Q: What does r²SCAN+rVV10 give for GaNbO₆Sr₂ (R-3)?
A: The volume is 12.2 Å³ per atom.

Task: estimate the r2SCAN result for CaH₂MgPb₄ (P4mm).
Answer: volume 22.5 Å³ per atom

Q: What does r2SCAN give for C₄N₄PbS₄Zn (C2)?
A: The volume is 21.7 Å³ per atom.

Task: estimate the r²SCAN+D4 result for SmSI-type hafnium nitride chloride.
Answer: volume 17.2 Å³ per atom

Task: estimate the r²SCAN+D4 result for GeTe₇Y₂ (Cmmm).
Answer: volume 29.8 Å³ per atom

Q: What does r²SCAN+rVV10 give for Ba₂HO₃Sc (I4mm)?
A: The volume is 16.5 Å³ per atom.

Q: What does r2SCAN give for La3Th5P8 (R-3m)?
A: The volume is 26.2 Å³ per atom.

Task: estimate the r2SCAN result for Ba₂Mg₆Y₅ (I4/mmm).
Answer: volume 31.8 Å³ per atom

Task: estimate the PBEsol result for CuPZr (Pnma).
Answer: volume 14.5 Å³ per atom

Q: What does r2SCAN give for Ca₄LiNSb₂ (I-4m2)?
A: The volume is 23.7 Å³ per atom.

Task: estimate the HSE06+D3 result for LiTlS (Pnma).
Answer: volume 19.5 Å³ per atom

Q: What does r2SCAN give for Mg2Pd (Pnma)?
A: The volume is 17.5 Å³ per atom.

Task: estimate the r2SCAN result for KBaScF6 (F-43m).
Answer: volume 15.8 Å³ per atom

Task: estimate the r²SCAN+rVV10 result for ZnSiN2 (I-42d).
Answer: volume 10.2 Å³ per atom

Q: What does r²SCAN+rVV10 give for Cs₃H₃Pt (P4/mmm)?
A: The volume is 27.0 Å³ per atom.

Task: estimate the r2SCAN result for MgPtGa2 (Fm-3m).
Answer: volume 15.7 Å³ per atom

As measured, CsSnI3 (Pnma) has a volume of 43.59 Å³/atom (300 K, diffraction).
Q: What does optB86b-vdW give for cubic cesium tin iodide (Pm-3m)?
A: The volume is 46.7 Å³ per atom.

Q: What does r²SCAN+rVV10 give for Te₅Th (P4/nmm)?
A: The volume is 33.4 Å³ per atom.

In the lab, Bi2IO4Y (P4/mmm) shows a volume of 18.14 Å³/atom (diffraction).
Q: What does r2SCAN give for Bi₂IO₄Y (P4/mmm)?
A: The volume is 18.5 Å³ per atom.

Q: What does r2SCAN give for AgBa₆InN₂ (Cm)?
A: The volume is 35.7 Å³ per atom.

Task: estimate the r2SCAN result for LiPtBe2 (F-43m).
Answer: volume 10.5 Å³ per atom

In the lab, CaSiN2 (Pbca) shows a volume of 12.11 Å³/atom (150 K, diffraction).
Q: What does r²SCAN+rVV10 give for calcium silicon nitride (Pca2₁)?
A: The volume is 12.0 Å³ per atom.

Task: estimate the r²SCAN+rVV10 result for Hg₂Se₄Tl₂Zn (C2/c).
Answer: volume 26.6 Å³ per atom

Q: What does r2SCAN give for Au₂Ge₂La (I4/mmm)?
A: The volume is 20.9 Å³ per atom.

Q: What does r²SCAN+rVV10 give for Li₂MgSnTe₄ (I-4)?
A: The volume is 32.4 Å³ per atom.

Q: What does HSE06 give for TlIF4 (I4/mcm)?
A: The volume is 22.2 Å³ per atom.

Task: estimate the PBEsol result for IrLi₂Si (F-43m).
Answer: volume 12.0 Å³ per atom

Q: What does r2SCAN give for AgF₃Pb (R3c)?
A: The volume is 15.9 Å³ per atom.

Q: What does r²SCAN+D4 give for INbO₂ (Pnma)?
A: The volume is 19.6 Å³ per atom.

Q: What does r2SCAN give for Li2CuTaO4 (C2/c)?
A: The volume is 10.6 Å³ per atom.

Task: estimate the r²SCAN+rVV10 result for Mg2ZnBN3 (R3m).
Answer: volume 12.0 Å³ per atom

When MgF2 (P42/mnm) is measured, the volume is 10.73 Å³/atom (diffraction).
Q: What does r²SCAN+rVV10 give for magnesium fluoride (I4₁/amd)?
A: The volume is 11.8 Å³ per atom.